First-principles data

When the surface reaction WOF4* + Si* → WOF3* + SiF* on the Si-terminated (112) surface of tetragonal WSi2 is calculated with optB88-vdW//rev-vdW-DF2 (remark: this method puts whole depositions too far uphill; the surface itself rearranges), the ΔrE for separately adsorbed species is -1.68 eV. When the reaction Si-N + H2O → Si-OH + H-N of one molecule with one Si-N bond in amorphous Si4O5N2 (at one 1.75 Å bond picked for a low transition state, with the attacked Si bonded to 2 O and 2 N, and the leaving N to 3 Si at angles of 115° and 129° to the bond) is calculated with r²SCAN on r²SCAN+rVV10 geometries (remark: not checked against measurements; a learned potential made the glass), the reactant complex energy with respect to the isolated molecule and the empty glass is -0.43 eV. When a Cl atom (bonded to 3 Cu of the surface) of the adsorbed product of the step MoOCl4 → MoOCl3* + Cl* on pristine copper (111) substrate (coverage 1.14 per nm²) is calculated with PBEsol ΔSCF on r²SCAN+rVV10 geometries (remark: its lab check passed, but had no case like this; may be in another magnetic state; the product may have lower forms), the chlorine 2p3/2 electron binding energy below the Fermi level after calibration against a single experimental peak is 198.32 eV. We ran transition-state theory on rev-vdW-DF2//r²SCAN+rVV10 on the reaction AlMe3 → AlMe2* + Me* (AlMe3 = trimethylaluminium) at a full inhibitor layer of aniline (bound by aniline → C6H6N* + ½ H2; 2.0 per nm²), less one molecule per cell, on clean (110) surface of tungsten (1.48 nm² cell, gas at 10 Pa) (remark: not checked against measurements; with estimated vibrations) and found that its log10 of the net rate per site in s⁻¹ at 150 °C, ignoring competing reactions is 4.5, its log10 of the net rate per site in s⁻¹ at 250 °C, ignoring competing reactions is 4.3 and its log10 of the net rate per site in s⁻¹ at 350 °C, ignoring competing reactions is 3.8. We ran LC-ωPBE-D3(BJ)/SMD//B3LYP-D4 on aqueous Si-O bond rupture in the Si(NH2)2(OH)-OSiH3 cluster model of Si oxynitride with F⁻ as the etching species (3 further explicit waters, etchant at 1 mol/L, associative path) (remark: this method missed its lab check; the change with temperature is unreliable) and found that its log10 of the Eyring rate constant per bond (s⁻¹) at 80 °C and 1 M etchant is -0.3. We ran optB88-vdW//rev-vdW-DF2 on the reaction NbH2(Cp)* → NbH2* + (Cp)* on Si-terminated NbSi2(10-12) (remark: this method puts whole depositions too far uphill; the surface itself rearranges) and found that its ΔrE for separately adsorbed species is 1.87 eV. When Mg-doped polar orthorhombic HfO2 (Pca2₁) with Mg on 3.12% of cation sites and charge-compensating vacancies on 1.56% of O sites ((001) film at 0% biaxial strain, one quasi-random Hf31MgO63 cell, lowest unconstrained path found for polarization reversal in 32 formula units) is calculated with r²SCAN+rVV10, the transition-state cell volume normalized per cation site is 33.15 Å^3 and the calculated VBM–CBM gap (at the transition state) is 4.50 eV. We ran HSE06 on r²SCAN geometries on an In atom (bonded to 4 O; to 5 O without the defect; 3.31 Å from the defect) at interstitial H (charge -1; as H on metal; nearest metals Ga at 1.7 Å, In at 2.0 Å, In at 2.7 Å, Ga at 3.1 Å and Ga at 3.1 Å) in amorphous InGaZnO4 (cooled at 270 K/ps) (remark: such values missed their lab check, which had only other elements; a learned potential made the glass; usually not the lowest form at this charge) and found that its ¹¹⁵In quadrupolar coupling constant C_Q is 311 MHz. When Rh_Pd point defect in a free-standing Cairo-pentagonal PdSe2 monolayer is calculated with rev-vdW-DF2 (remark: such values missed their lab check), the acceptor ionization energy (0/-1) is 0.83 eV, the transition level ε(0/-1) measured down from the CBM is 0.56 eV and the (0/-1) charge transition level relative to the vacuum level is -4.77 eV. When a C atom (bonded to O and S, and to 2 Ru of the surface) of intact adsorbed COS on pristine RuAl (110) facet (coverage 1.00 per nm²) is calculated with r²SCAN+rVV10 (remark: at best metastable, as a reacted form is lower), the bond length d(C-O) is 1.31 Å, the bond length d(C-S) is 1.81 Å, the closest C–Ru contact distance to the surface is 1.98 Å, the d_max(C–Ru_surf) is 2.09 Å and the height above the topmost non-hydrogen atom of the adsorbate-free surface is 1.4 Å. When an O atom (bonded to 3 In and 1 Zn; 3.28 Å from the defect) at interstitial H (charge +1; as a hydroxyl; nearest metals In at 2.6 Å, Zn at 2.6 Å, In at 2.7 Å, In at 2.8 Å and Ga at 3.2 Å) in amorphous In-Ga-Zn oxide (In:Ga:Zn = 4:1:1) is calculated with DFT-r2SCAN (remark: such values missed their lab check; a learned potential made the glass), the ¹⁷O quadrupole coupling constant (C_Q) is 1.97 MHz and the electric field gradient asymmetry parameter is 0.83. When an O atom (bonded to 3 Ga; 2.76 Å from the defect) at interstitial H (charge -1; as H on metal; nearest metals In at 1.7 Å, Ga at 2.5 Å, Ga at 2.6 Å, Ga at 3.3 Å and Ga at 3.3 Å) in amorphous In-Ga-Zn oxide (In:Ga:Zn = 2:2:1) is calculated with DFT-r2SCAN (remark: not checked against measurements; a learned potential made the glass; the structure isn't a minimum in HSE06; usually not the lowest form at this charge; without the cell's charged background, about 0.2 eV higher per unit of positive charge; with the core hole its sign may differ), the initial-state O 1s core-level binding energy shift relative to the O average in the defect-free film is 0.44 eV and the initial-state oxygen 1s core-electron binding energy minus that of the same atom without the defect is -0.13 eV. We ran PBE0-D4//rev-vdW-DF2 on gaseous GaC6H16N in the saturated vapor over solid Ga2(NiPr2)2H4 (molecular crystal, space group C2/c, 2 formula units per primitive cell, hypothetical packing copied from the Al analogue) (remark: the same calculation in rev-vdW-DF2 missed its lab check on differences between like compounds; melting and decomposition are ignored; this method overstates metal-organics' vapor pressures, on average over tenfold; a very soft mode may overstate the entropy and pressure) and found that its mole fraction in the saturated vapor at a total pressure of 1 Torr is 0.0044. When HfCl4 adsorbed on a full inhibitor layer of aniline (bound by aniline + OH* → C6H6N* + H2O; 3.8 per nm²) on disordered RuO2 layer on Ru(0001), with 3.8 OH per nm² (a model of ruthenium's native oxide) (1.57 nm² cell, gas at 10 Pa) is calculated with transition-state theory on optB88-vdW//r²SCAN+rVV10 (remark: not checked against measurements; its electronic state is in doubt; one patch of a glass that a learned potential made; with estimated vibrations), the log10(θ) at adsorption-desorption equilibrium for the intact molecule, 250 °C, reactions ignored is -9.9. We ran scalar-relativistic LDA on an isolated Si⁰–Fe⁰ atom pair (lowest electronic state found, relative to the separate atoms) (remark: not checked against measurements) and found that its interaction energy at a separation of 0.5 Å is 729.5 eV, its interaction energy at a separation of 0.6 Å is 421.5 eV, its interaction energy at a separation of 0.7 Å is 255.8 eV, its interaction energy at a separation of 0.8 Å is 151.5 eV, its interaction energy at a separation of 0.9 Å is 88.08 eV and its interaction energy at a separation of 1 Å is 51.27 eV. Measurements on PtAl2 (Fm-3m) find a formation enthalpy of -252 kJ/mol, or -0.8706 eV/atom (quoted from the de Boer and Pretorius compilations). We ran PBEsol on rescaled r²SCAN geometries on PtAl2 (space group Fm-3m) and found that its E_form is -0.87 eV atom⁻¹. When Cr on Cu's site in Cu2O (space group Pn-3m) is calculated with DFT-HSE06 (remark: this method missed its lab check on levels), the zero-phonon energy for electron capture at a centre of charge +1 is 1.23 eV, the E_rel (e⁻ capture at q = +1) is 0.10 eV, the photoluminescence peak energy for radiative recombination of a conduction-band electron with the defect in charge state +1 is 1.13 eV and the spectral width of the emission at room temperature (e⁻ capture, initial q = +1) is 0.17 eV. We ran HSE06-D3(BJ)//r²SCAN+rVV10 on the reaction In(CH3)3(g) → In(CH3)2* + CH3* (dissociative adsorption) at the two atoms of one dimer (bare Si and bare Si) on otherwise passivated Si(001)-(2×1):Cl surface (2.36 nm² cell) (remark: not checked against measurements) and found that its reaction energy relative to the separated reactants is -3.63 eV. We ran LC-ωPBE-D3(BJ)/SMD//B3LYP-D4 on the Si–C bond-breaking reaction of Si(OH)3-C(SiH3)3 (a cluster modeling SiC or SiCO) with HF2⁻ in water (3 further explicit waters, etchant at 1 mol/L, associative path) (remark: this method missed its lab check; the change with temperature is unreliable) and found that its log10 of the Eyring rate constant per bond (s⁻¹) at 80 °C and 1 M etchant is -3.8. We ran HSE06 on r²SCAN+rVV10 geometries on wurtzite-type ZnO with calcium substituted on 8.33% of the cation sites ((0001) film at +1% biaxial strain, one quasi-random Zn44Ca4O48 cell) (remark: this method missed its lab check) and found that its calculated VBM–CBM gap (counting any defect levels) is 2.79 eV. We ran DFT-r2SCAN on Sn at the (10-11)[1-210] symmetric tilt grain boundary in hcp Ru (substituting for Ru 1.9 Å from the boundary plane, one solute atom per 0.66 nm²) (remark: this method missed its lab check) and found that its segregation energy relative to a substitutional site in bulk Ru (negative = favorable segregation) is -0.11 eV. When ZrO2 in the polar orthorhombic Pca2_1 structure doped with Si at 6.25% of cation sites and containing uncompensated O vacancies at 1.56% of O sites (stress-free, one quasi-random Zr30Si2O63 cell, uniform polarization reversal through the tetragonal structure) is calculated with DFT-PBEsol (remark: not checked against measurements), the polarization switching barrier is 26.4 meV per formula unit, the energy difference between the reversed and initial states at fixed dopant positions is 21.1 meV per formula unit and the ferroelectric polarization Ps along c, half of the total reversal 2P_s is 45.3 μC/cm². When an N atom (bonded to 2 C and Si) of intact adsorbed SiH(NMe2)3 on clean Si-Co-Si trilayer-terminated CoSi2(111) (coverage 0.91 per nm²) is calculated with r²SCAN ΔSCF on r²SCAN+rVV10 geometries (remark: not checked against measurements; at best metastable, as a reacted form is lower; the hole is probably overscreened in this small cell; a charge-transfer final state, so the main line may lie higher), the N 1s core-level shift (CLS) referenced to N with 2 C and one Si as bonded neighbors in the free SiH(NMe2)3 molecule, corrected by adding the work function of the adsorbate-free surface is 1.57 eV and the final-state (screening) part of the N 1s shift (relative to N bonded to 2 C and Si in gaseous SiH(NMe2)3, after adding the adsorbate-free surface's work function) is -1.45 eV. We ran RPBE//rev-vdW-DF2 on the reaction SiCH3* → CH3* + Si* on Co/Si-terminated CoSi(100) precovered with 7.7 O per nm² (1.17 nm² cell) (remark: the layer has a lower arrangement that the search missed; the surface itself rearranges; counts from the reactant's rearranged layer) and found that its change in apparent activation energy relative to the clean surface, both measured from the gas phase is 0.39 eV.